Within mBEEF, intermetallic Mg3Sc4Al (space group P4/mmm) is found to have a density of states within about 0.2 eV of the Fermi level of 0.825 states/eV per atom.

the zirconium molybdenum silicide Zr2MoSi6 (space group C222) was studied in GGA-PBEsol, where its density of states within about 0.2 eV of the Fermi level equals 0.259 states/eV per atom, its shear modulus (Hill average) equals 122.0 GPa, its Young's modulus (Hill average) equals 292.6 GPa, its Poisson's ratio (Hill average) equals 0.199, its longitudinal speed of sound in a polycrystal equals 7.722 km/s and its transverse speed of sound in a polycrystal equals 4.733 km/s.

Within PBEsol+SOC, the vanadium molybdenum nitride V4Mo2N3 (space group C2) is found to have a density of states within about 0.2 eV of the Fermi level of 0.798 states/eV per atom.

Within HSE, the magnesium boride Mg2B (space group R-3m) is found to have a density of states within about 0.2 eV of the Fermi level of 0.244 states/eV per atom.

Within SCAN+rVV10, W7Ir (space group C2/m) is found to have a density of states within about 0.2 eV of the Fermi level of 0.672 states/eV per atom.

the barium copper gallium germanide BaCuGaGe2 (space group I-4m2) (using the BaAgGaGe2 cell parameters) was studied in HSE, where its density of states within about 0.2 eV of the Fermi level equals 0.245 states/eV per atom.

Within HSE03, intermetallic Ti2CuAg3 (space group P-6m2) (+1.5% equibiaxial strain in (11-20)) is found to have a density of states within about 0.2 eV of the Fermi level of 0.641 states/eV per atom, an energy relative to the unstrained cell of 4.116 meV/atom and a mean in-plane stress, positive in tension of 2.546 GPa.

Within r²SCAN, the calcium cadmium arsenide CaCd2As2 (space group I4/mmm) (using the CaAg2As2 cell parameters) is found to have a density of states within about 0.2 eV of the Fermi level of 0.201 states/eV per atom, a Drude plasma energy (mean over directions) of 3.804 eV, a Drude plasma energy (in the basal plane) of 2.560 eV, a Drude plasma energy (along c) of 5.504 eV, a resistivity times mean free path, ρλ (mean over directions) of 29.32 10⁻¹⁶ Ω m² and a resistivity times mean free path, ρλ (in the basal plane) of 50.36 10⁻¹⁶ Ω m².

CsCl-type RuTi (under +4.5% shear between [001] and [110]) was studied in LAK, where its density of states within about 0.2 eV of the Fermi level equals 0.208 states/eV per atom, its mean Fermi velocity equals 7.067 10⁵ m/s, its energy relative to the unstrained cell equals 8.803 meV/atom and its shear stress equals 4.197 GPa.

Within r²SCAN+rVV10, intermetallic Ti2WCu (space group P4/mmm) is found to have a density of states within about 0.2 eV of the Fermi level of 0.941 states/eV per atom and a mean Fermi velocity of 3.435 10⁵ m/s.

intermetallic Zr4PtCu (space group Cmmm) was studied in r²SCAN, where its density of states within about 0.2 eV of the Fermi level equals 0.709 states/eV per atom, its Drude plasma energy (mean over directions) equals 3.530 eV and its resistivity times mean free path, ρλ (mean over directions) equals 15.62 10⁻¹⁶ Ω m².

Nb4B2SnP (space group P-6m2) was studied in HSE, where its density of states within about 0.2 eV of the Fermi level equals 0.300 states/eV per atom.

Within r²SCAN, intermetallic Sr2Cu (space group I4/mcm) (using the Sr2Au cell parameters) is found to have a density of states within about 0.2 eV of the Fermi level of 0.780 states/eV per atom, a Drude plasma energy (mean over directions) of 3.586 eV, a Drude plasma energy (in the basal plane) of 3.485 eV, a Drude plasma energy (along c) of 3.779 eV, a resistivity times mean free path, ρλ (mean over directions) of 19.56 10⁻¹⁶ Ω m² and a resistivity times mean free path, ρλ (in the basal plane) of 20.44 10⁻¹⁶ Ω m².

Within MVS, intermetallic Nb8Ag (space group I4/mmm) is found to have a density of states within about 0.2 eV of the Fermi level of 0.935 states/eV per atom.

Within r²SCAN, CuGe4S2Se3 (space group R3m) (remark: doubtful: it relaxed to a cell whose proportions differ from the given one's by over 8%) is found to have a density of states within about 0.2 eV of the Fermi level of 0.227 states/eV per atom.

Within GGA-PBEsol, intermetallic TaZrCrRu (space group P4mm) is found to have a density of states within about 0.2 eV of the Fermi level of 0.713 states/eV per atom, a mean Fermi velocity of 3.929 10⁵ m/s, a spin polarisation near the Fermi level of -8.49 %, a shear modulus (Hill average) of 86.82 GPa, a Young's modulus (Hill average) of 228.7 GPa and an elastic constant C11 of 367.8 GPa.

the platinum manganese telluride PtMnTe4 (space group P2/m) was studied in r²SCAN (remark: not the ground state), where its density of states within about 0.2 eV of the Fermi level equals 0.341 states/eV per atom, its spin polarisation near the Fermi level equals 57.32 % and its largest spin moment on one atom equals 3.861 μB.

the niobium boride NbB (space group Pnma) was studied in r²SCAN, where its density of states within about 0.2 eV of the Fermi level equals 0.209 states/eV per atom, its shear modulus (Hill average) equals 209.7 GPa, its Young's modulus (Hill average) equals 500.9 GPa, its Poisson's ratio (Hill average) equals 0.195, its longitudinal speed of sound in a polycrystal equals 8.566 km/s and its transverse speed of sound in a polycrystal equals 5.275 km/s.

intermetallic Fe2Pd (space group Fd-3m) was studied in r²SCAN, where its density of states within about 0.2 eV of the Fermi level equals 0.495 states/eV per atom, its spin polarisation near the Fermi level equals -52.29 %, its shear modulus (Hill average) equals 85.94 GPa, its Young's modulus (Hill average) equals 221.1 GPa, its elastic constant C11 equals 250.2 GPa and its elastic constant C12 equals 133.3 GPa.

Nb3TiCN3 (space group P4mm) was studied in LDA, where its density of states within about 0.2 eV of the Fermi level equals 0.449 states/eV per atom.

intermetallic YCo4Ga (space group F-43m) was studied in rMS-RPBEl, where its density of states within about 0.2 eV of the Fermi level equals 1.109 states/eV per atom, its spin polarisation near the Fermi level equals -48.47 % and its largest spin moment on one atom equals 1.232 μB. Measurements on YCo4Ga (alloy, P6/mmm) find an ordered moment of 0.7 μB (for Co, 2 K, powder neutron diffraction).

intermetallic Sn3Cu2In (space group P-6m2) was studied in HSE, where its density of states within about 0.2 eV of the Fermi level equals 0.405 states/eV per atom.

η-Sn4Au (space group Ccce) was studied in HSE, where its density of states within about 0.2 eV of the Fermi level equals 0.384 states/eV per atom.

Within GGA-PBEsol, the hafnium silicide HfSi2 (space group P6422) (using the TaSi2 cell parameters) is found to have a density of states within about 0.2 eV of the Fermi level of 0.339 states/eV per atom.

Within MS1, intermetallic MoPtZn (space group P4mm) is found to have a density of states within about 0.2 eV of the Fermi level of 0.520 states/eV per atom.

Y2C electride (space group R-3m) was studied in AM05, where its density of states within about 0.2 eV of the Fermi level equals 0.943 states/eV per atom and its mean Fermi velocity equals 2.159 10⁵ m/s.

Within HSE, HfWCu (space group P4/nmm) is found to have a density of states within about 0.2 eV of the Fermi level of 0.355 states/eV per atom, a shear modulus (Hill average) of 85.97 GPa, a Young's modulus (Hill average) of 222.2 GPa, an elastic constant C11 of 302.3 GPa, an elastic constant C12 of 128.6 GPa and an elastic constant C13 of 115.5 GPa.

PdNiGe (space group P4/nmm) was studied in TASK, where its density of states within about 0.2 eV of the Fermi level equals 0.152 states/eV per atom.

intermetallic VPt (space group P4/mmm) (ε_[001] = +1%, uniaxial) was studied in TPSS, where its density of states within about 0.2 eV of the Fermi level equals 0.685 states/eV per atom and its mean Fermi velocity equals 4.681 10⁵ m/s.

Within SCAN, intermetallic YPt2In (space group Fm-3m) is found to have a density of states within about 0.2 eV of the Fermi level of 0.416 states/eV per atom and a mean Fermi velocity of 9.181 10⁵ m/s.

Within GGA-PBEsol, ZrPtPd2 (space group P4/mmm) (remark: doubtful: the average over energy may be far from the value at the Fermi level itself, and can even change the other way) is found to have a density of states within about 0.2 eV of the Fermi level of 0.248 states/eV per atom and a mean Fermi velocity of 3.142 10⁵ m/s.

intermetallic V5In (space group Cmmm) was studied in GGA-PBEsol, where its density of states within about 0.2 eV of the Fermi level equals 0.810 states/eV per atom, its Drude plasma energy (mean over directions) equals 3.331 eV and its resistivity times mean free path, ρλ (mean over directions) equals 13.14 10⁻¹⁶ Ω m².